{"formula": "PbSi5N8", "sg": "R-3m, No. 166", "xc": "PBE0@PBE", "calculated band gap Eg [eV]": 2.75}
{"formula": "C", "sg": "Fd-3m", "case": "-1.5% biaxial strain in the (001) plane", "xc": "r2SCAN", "calculated band gap Eg [eV]": 4.17, "observed": "unstrained C (diamond, Fd-3m): band gap 5.6 eV (300 K)"}
{"formula": "GaAl2PAs2", "sg": "P3m1", "case": "at 2 GPa", "xc": "PBEsol", "calculated band gap Eg [eV]": 1.11}
{"formula": "SnSi2O6", "sg": "C222", "xc": "PBE+D3", "calculated band gap Eg [eV]": 3.19}
{"formula": "silicon nitride (Si3N4)", "sg": "P63/m, No. 176", "case": "under a pressure of 20 GPa, starting symmetry P63/m", "xc": "HSE06", "calculated band gap Eg [eV]": 5.97, "observed": "Si3N4 (amorphous) at ambient pressure: band gap 5.0 eV (approximate value)"}
{"formula": "ZrCrN2", "sg": "P4/mmm, No. 123", "case": "(001) biaxial strain, ε = +0.75%", "xc": "PBEsol", "calculated band gap Eg [eV]": 0.00}
{"formula": "RhCo6Ni5", "sg": "P3m1, No. 156", "case": "+1.6% strain applied along the [0001] axis", "xc": "PBE", "calculated band gap Eg [eV]": 0.00}
{"formula": "BiTaSe4", "sg": "P-6m2, No. 187", "case": "(0001) biaxial strain, ε = +1.5%", "xc": "r2SCAN", "calculated band gap Eg [eV]": 0.00}
{"formula": "HfSSe", "sg": "P3m1, No. 156", "xc": "HSE06@PBE", "calculated band gap Eg [eV]": 1.34}
{"formula": "rhombohedral germanium telluride", "case": "(11-20) biaxial strain, ε = -0.8%", "xc": "HSE06@PBE", "calculated band gap Eg [eV]": 0.51, "observed": "unstrained GeTe (R3m): optical gap 0.8 eV (crystalline, approximate absorption edge, probably Burstein-shifted above the true gap)"}
{"formula": "Ge3S5Se", "sg": "P3m1, No. 156", "xc": "HSE06", "calculated band gap Eg [eV]": 0.34}
{"formula": "CoAlO3", "sg": "R-3, No. 148", "xc": "LDA", "calculated band gap Eg [eV]": 1.01}
{"formula": "tetragonal strontium titanate", "xc": "PBE+U", "calculated band gap Eg [eV]": 2.44, "observed": "band gap 3.22 eV (perovskite, single crystal, 8 K, photoluminescence)"}
{"formula": "Au3InBi", "sg": "P2/m", "case": "-3% biaxial strain in the (001) plane", "xc": "PBEsol", "calculated band gap Eg [eV]": 0.00}
{"formula": "rhombohedral potassium niobate", "case": "-1% strain applied along the [0001] axis", "xc": "HSE06@PBE", "calculated band gap Eg [eV]": 4.21}
{"formula": "zinc-blende strontium oxide", "xc": "HSE06@PBE", "calculated band gap Eg [eV]": 4.02, "observed": "SrO (Fm-3m): band gap 5.77 eV"}
{"formula": "B2 rubidium iodide", "xc": "r2SCAN", "calculated band gap Eg [eV]": 4.14, "observed": "RbI (rocksalt, Fm-3m): band gap 6.1 eV"}
{"formula": "HfZrCu6B", "sg": "P4mm, No. 99", "xc": "PBE", "calculated band gap Eg [eV]": 0.00}
{"formula": "wurtzite GaP", "sg": "P63mc", "xc": "HSE06+D3(BJ)", "calculated band gap Eg [eV]": 2.11, "observed": "GaP (P63mc): band gap 2.19 eV (nanostructure, film, 10 K, photoluminescence excitation)"}
{"formula": "aluminum niobate (AlNbO4)", "sg": "P-4m2, No. 115", "xc": "LDA", "calculated band gap Eg [eV]": 2.22}
{"formula": "DyTlSeTe", "sg": "R3m", "xc": "HSEsol", "calculated band gap Eg [eV]": 0.00}
{"formula": "Sn3Ge4Si3", "sg": "R3m, No. 160", "case": "+5.4% shear deformation between [1-100] and [0001]", "xc": "r2SCAN+rVV10", "calculated band gap Eg [eV]": 0.00}
{"formula": "MgSnN2", "sg": "P3m1", "case": "+0.8% biaxial strain in the (11-20) plane", "xc": "WC", "calculated band gap Eg [eV]": 0.00, "observed": "unstrained MgSnN2 (alloy, Fm-3m): band gap 2.3 eV"}
{"formula": "PbSnHf2O6", "sg": "P4/mmm", "case": "at 9 GPa", "xc": "mBJ", "calculated band gap Eg [eV]": 2.95}
{"formula": "B2 RuAl", "sg": "Pm-3m", "case": "+2.4% uniaxial strain along [001], other dimensions held", "xc": "LDA+SOC", "calculated band gap Eg [eV]": 0.00, "observed": "unstrained RuAl (Pm-3m): band gap 0 eV (metallic, no gap)"}
{"formula": "ZrPtSi2", "sg": "Pmma, No. 51", "case": "with the lattice vectors of TiPtSi2", "xc": "PBE", "calculated band gap Eg [eV]": 0.00}
{"formula": "Ba8As4OH2", "sg": "I4/mmm, No. 139", "xc": "PBE", "calculated band gap Eg [eV]": 0.76}
{"formula": "GaB2Al3P6", "sg": "P31m, No. 157", "xc": "LDA", "calculated band gap Eg [eV]": 0.82}
{"formula": "HfZrO4", "sg": "Pc", "case": "+1% biaxial strain in the (010) plane", "xc": "PBE", "calculated band gap Eg [eV]": 3.87}
{"formula": "MgCd2ZnO4", "sg": "Amm2, No. 38", "case": "under biaxial strain of -3.6% in the (001) plane, other dimensions fixed", "xc": "PBE", "calculated band gap Eg [eV]": 0.47}
{"formula": "W3MoS8", "sg": "P-6m2, No. 187", "case": "(0001) biaxial strain, ε = +4.5%", "xc": "revPBE", "calculated band gap Eg [eV]": 0.16, "observed": "Mo0.25W0.75S2 (alloy, P63/mmc): band gap 2.27 eV (1 layer, 300 K, scanning tunnelling spectroscopy)"}
{"formula": "HfZrTiN3", "sg": "P3m1, No. 156", "case": "uniaxial [0001] strain of +1%, laterally clamped", "xc": "rev-vdW-DF2", "calculated band gap Eg [eV]": 0.00}